Computed values

1. TaNb3P4 [C2]: MACE-MPA-0 (machine-learned potential) Hill shear modulus 115.9 GPa, Young's modulus E in the Hill approximation 293.2 GPa
2. rhombohedral ScSbSe2Te [R3m]: PBE+D3(BJ) Hill shear modulus 27.30 GPa, Young's modulus E in the Hill approximation 67.69 GPa, single-crystal elastic constant C11 89.07 GPa, single-crystal elastic constant C12 24.19 GPa, single-crystal elastic constant C13 24.40 GPa
3. cubic Na3SbS4, [001]–[110] shear strain: +2.25%: PBEsol ΔE vs. the undeformed cell 0.104 meV atom⁻¹, shear stress component 0.060 GPa
4. BaSrTi2O6 [Fm-3m]: PBEsol average volume per atom 12.2 Å^3/atom
5. tetragonal Pb2HfNbO6 [P4/mmm], -3% strain applied along the [100] axis: PBE average volume per atom 13.9 Å^3/atom
6. GeSe2, free-standing 2D crystal: PET-OMat-S+D3(BJ) (machine-learned potential) ΔHf -0.07 eV per atom
7. orthorhombic NbAlB4 [Pmmm]: WC DOS within ~0.2 eV of EF 0.223 states/eV per atom
8. tetragonal ThOs2Si2 [I4/mmm], +3% strain applied along the [001] axis: SevenNet-0 (machine-learned potential) (remark: without LO-TO splitting) highest-frequency Γ mode without LO–TO splitting 326 cm⁻¹
9. hexagonal Sc2GaAlO6 [P-6m2], -2.25% strain applied along the [1-100] axis: PBEsol direction-averaged hole mass mh (harmonic mean) 1.174 mₑ, ΔE vs. the undeformed cell 3.724 meV atom⁻¹, σ (uniaxial, tension positive) -4.924 GPa
10. SnSiGe2O8 [P-1], +1% biaxial strain in the (001) plane, other dimensions held: PBE computed electronic band gap 1.26 eV
11. trigonal InGaSe2 [P3m1], under biaxial strain of -0.75% in the (0001) plane: r2SCAN+D3(BJ) computed direct gap Eg,dir 1.109 eV
12. vacancy-ordered double perovskite Cs2SnCl6: PBEsol computed electronic band gap 2.61 eV; vs experimental value: optical gap = 4.4 eV (cubic vacancy-ordered perovskite, powder, optical absorption)
13. Ti5MoIr6 [Pm], -1.5% biaxial strain in the (010) plane: PBEsol longest Mo bond length in the first coordination shell 2.926 angstrom, strain component in the direction normal to (010) 1.322 %
14. LaAgW2O8 [C2/m], -3% biaxial strain in the (001) plane, other dimensions held: PBEsol ΔE vs. the undeformed cell 17.55 meV atom⁻¹, mean biaxial stress (tension positive) -6.877 GPa
15. Zn6SeTe5 [P3m1], +1% uniaxial strain along [1-100]: r2SCAN direction-averaged hole mass mh (harmonic mean) 0.287 mₑ
16. cubic perovskite LaAlO3: PBE average volume per atom 11.1 Å^3/atom; vs experimental value: volume = 11.11 Å³/atom (diffraction)
17. trigonal In8WSSe6 [P3m1], at 1.5 gigapascals: r2SCAN+rVV10 DOS within ~0.4 eV of EF 0.235 states/eV per atom
18. tetragonal In3Sn [I4/mmm]: r2SCAN lowest optical-branch frequency at the BZ center (negative for an imaginary mode) 34.54 cm⁻¹
19. rhombohedral Ta3V3GaGe [R3], under biaxial strain of +0.75% in the (10-10) plane: PET-MAD-S 1.6 (machine-learned potential) ΔE vs. the undeformed cell 1.337 meV atom⁻¹, mean biaxial stress (tension positive) 1.874 GPa
20. cubic Ba2ZrTiO6 [Fm-3m], under biaxial strain of +0.5% in the (001) plane: PBEsol (remark: doubtful) direction-averaged hole mass mh (harmonic mean) 1.208 mₑ
21. BiSb3Se2Te4, free-standing 2D crystal, uniaxial ε = -0.5% along the shortest lattice translation: PET-MAD-S 1.6 (machine-learned potential) ΔE vs. the undeformed cell 0.123 meV atom⁻¹, uniaxial stress (tension positive) -0.252 N/m
22. rutile GeO2, (001) biaxial strain, ε∥ = +2%, ε⊥ = 0: revPBE+D3 ΔE vs. the undeformed cell 8.074 meV atom⁻¹, mean biaxial stress (tension positive) 6.301 GPa
23. cubic PtGe [F-43m]: PET-OMAD-S (machine-learned potential) average volume per atom 21.3 Å^3/atom; vs experimental value: PtGe (Pnma): volume = 16.08 Å³/atom (diffraction)
24. trigonal HgZnS2 [P3m1], same cell size and shape as HgZnSe2: PBEsol average nearest-neighbor distance 2.490 angstrom, average nearest-neighbor distance at the 4-coordinate S site 2.555 angstrom